Simulation summary

[LDA] SrFeO2 (P4/mmm), spins alternating (100) planes: volume = 12.3 Å³/atom [measured: SrFeO2 (P4/mmm): volume 13.84 Å³/atom (diffraction)]
[PBEsol] HfZr2TiN4 (P2/m), +1.2% biaxial strain in the (001) plane: volume = 11.3 Å³/atom
[PBEsol] Ge2SnSiO8 (P1), -1.5% biaxial strain in the (001) plane: volume = 16.7 Å³/atom
[PBE] tetragonal calcium zirconium tin oxide (Ca2ZrSnO6) (I4/m): volume = 13.2 Å³/atom
[PBEsol] monoclinic copper zinc sulfide (CuZnS2) (C2/m): volume = 16.1 Å³/atom
[MACE-MPA-0 (machine-learned potential)] 2H-CuO2Sc: volume = 13.1 Å³/atom [measured: volume 12.79 Å³/atom (300 K, diffraction)]
[vdW-DF2] trigonal HgS2Se2Zn3 (P3m1): volume = 24.8 Å³/atom
[PBE+D3(BJ)] PbSiP2 (R3m): volume = 25.5 Å³/atom
[PBE] bixbyite Ga2O3, under an applied pressure of 20 GPa: volume = 9.5 Å³/atom [measured: Ga2O3 (C2/m) at ambient pressure: volume 10.44 Å³/atom (273 K, diffraction)]
[PBE] pyrophanite (MnO3Ti) (R-3): volume = 10.9 Å³/atom [measured: volume 10.89 Å³/atom (diffraction)]
[r2SCAN] B2 RhSc: volume = 16.5 Å³/atom [measured: volume 16.45 Å³/atom (diffraction)]
[r2SCAN] monoclinic Ge2NiSi2Ti (C2), under an applied pressure of 5 GPa: volume = 13.7 Å³/atom
[rigid-ion Morse (force field)] B8 BaO: volume = 20.9 Å³/atom
[PBE+D3(BJ)] monoclinic HfSSe (Pm), (001) biaxial strain, ε = -1%: volume = 22.5 Å³/atom
[PBE] TiMoN2 (P-3m1), P-3m1 order with 25% unlike pairs: volume = 9.9 Å³/atom
[PBE+D3(BJ)] beta-quartz O2Si, under an applied pressure of 2.5 GPa: volume = 13.6 Å³/atom [measured: O2Si (P6222) at ambient pressure: volume 13.23 Å³/atom (diffraction)]
[PBE] orthorhombic O4SiZr (Amm2): volume = 23.8 Å³/atom [measured: O4SiZr (I41/amd): volume 10.99 Å³/atom (diffraction)]
[rev-vdW-DF2] TiMo2WTe8 (Pmm2): volume = 25.6 Å³/atom
[PET-OMat-S (machine-learned potential)] ZrS (P4/nmm): volume = 18.1 Å³/atom [measured: volume 19.88 Å³/atom (diffraction)]
[PET-OMat-S (machine-learned potential)] tetragonal barium aluminum telluride (BaAl2Te4) (I422): volume = 36.7 Å³/atom [measured: BaAl2Te4 (P4/nbm): volume 34.77 Å³/atom (diffraction)]
[PET-OMat-S (machine-learned potential)] trigonal magnesium cadmium mercury selenide (Mg2Cd2HgSe5) (P3m1): volume = 28.9 Å³/atom
[optB88-vdW] cubic strontium manganese cobalt oxide (Sr2MnCoO6) (Fm-3m): volume = 11.1 Å³/atom
[PET-MAD-S 1.6 (machine-learned potential)] 15R-ZnS (R3m), at 3 GPa: volume = 18.9 Å³/atom [measured: ZnS (15-layer polytype, R3m) at ambient pressure: volume 19.85 Å³/atom (diffraction)]
[PBE] trigonal S3SeZn4 (P3m1): volume = 21.2 Å³/atom
[PBE+D3(BJ)] trigonal S2Se2TiW (P3m1): volume = 19.1 Å³/atom
[PBEsol] tetragonal GePdSi (P4/nmm): volume = 16.1 Å³/atom
[SCAN] tetragonal Ga2NP (P-4m2), -2.4% uniaxial strain parallel to [100]: volume = 15.3 Å³/atom
[PET-OMAD-S (machine-learned potential)] tetragonal Ti-Ta-Al compound Ti3Ta2Al11 (P4mm), +1.2% uniaxial strain parallel to [100]: volume = 15.7 Å³/atom
[WC] monoclinic lanthanum tantalum oxide (LaTaO4) (P2/c), +1% uniaxial strain parallel to [001]: volume = 13.7 Å³/atom [measured: unstrained LaTaO4 (Cmc21): volume 13.72 Å³/atom (diffraction)]
[PBE] rhombohedral BrCo2P (R3m): volume = 17.9 Å³/atom
[rigid-ion Morse (force field)] hexagonal strontium calcium oxide (SrCaO2) (P-6m2): volume = 15.3 Å³/atom
[PBEsol] Li3Co2NiO6 (C2/m), +0.8% biaxial strain in the (001) plane: volume = 8.1 Å³/atom